{"compound": "Bi2Sn2Ca", "space_group": "Cmcm, no. 63", "system": "point defect V_Sn[0] (site 1 of 2), 30-atom supercell, elemental reference states", "method": "PBEsol", "ΔE_f [eV]": 0.6}
{"compound": "In4Sr3Ge2(110) slab", "space_group": "C2/m, no. 12", "system": "8.6 Å slab", "method": "PBEsol", "surface energy γ [J/m2]": 0.7}
{"compound": "Ag4CuNiIr", "space_group": "Cm, no. 8", "method": "HISS", "volume per atom [Å^3/atom]": 15}
{"compound": "BiMnAsO5", "space_group": "P-1, no. 2", "system": "point defect Cr_Mn, on 1 of 4 sublattice sites", "method": "GW (G0W0@r²SCAN)", "remark": "doubtful", "calculated max. energy gap near E_F [eV]": 1.488}
{"compound": "2H-VSe2", "system": "atomically thin sheet, 3 layers thick", "method": "rVV10", "calculated E_g [eV]": 0.0}
{"compound": "InAu4Pd", "space_group": "C2/m, no. 12", "method": "PBEsol", "volume per atom [Å^3/atom]": 17}
{"compound": "Zr3B4", "space_group": "Immm, no. 71", "method": "vdW-DF3-opt2", "DOS near E_F (about ±0.4 eV) [states/eV per atom]": 0.450}
{"compound": "LuB2C2", "space_group": "P4/mbm, no. 127", "method": "PET-OMat-S (machine-learned potential)", "volume per atom [Å^3/atom]": 10, "experimental value": "volume = 9.76 Å³/atom (diffraction)"}
{"compound": "Nb2TaHf3C6", "space_group": "C2/m, no. 12", "method": "HSE12s", "DOS near E_F (about ±0.4 eV) [states/eV per atom]": 0.250}
{"compound": "alpha-V2O5", "method": "HSE06", "remark": "doubtful: it relaxed to a cell whose proportions differ from the given one's by over 8%", "calculated minimum vertical band gap [eV]": 4.067, "experimental value": "smallest direct gap = 2.3 eV (powder, diffuse reflectance)"}
{"compound": "ordered Ba0.375Sr0.625S", "space_group": "Amm2, no. 38", "method": "HSE06", "mixing enthalpy with respect to P63/mmc BaS and P63/mmc SrS [meV per atom]": 21.14}
{"compound": "SnPbO3(100) slab", "space_group": "C2/m, no. 12", "system": "12.5 Å slab", "method": "HSE06", "valence band maximum below the vacuum level [eV]": 7.3}
{"compound": "rock-salt USb(001) slab", "system": "9.1 Å slab", "method": "LDA", "vacuum work function [eV]": 3.8}
{"compound": "AgMgP", "space_group": "F-43m, no. 216", "method": "r2SCAN", "directionally averaged hole effective mass (harmonic mean) [m₀]": 0.146}
{"compound": "Ti2NbTe5Se", "space_group": "Cm, no. 8", "method": "r²SCAN+rVV10", "calculated density [g cm⁻³]": 6.136, "average nearest-neighbor distance [angstrom]": 2.695, "lattice parameter a [angstrom]": 17.40, "b lattice parameter [angstrom]": 3.691, "c-axis length [angstrom]": 8.149, "conventional unit cell angle β [°]": 110.5}
{"compound": "PbInRh3S2", "space_group": "R-3m, no. 166", "system": "point defect V_Pb[0], 28-atom supercell", "method": "HSE06", "DOS near E_F (about ±0.4 eV) [states/eV per atom]": 0.291}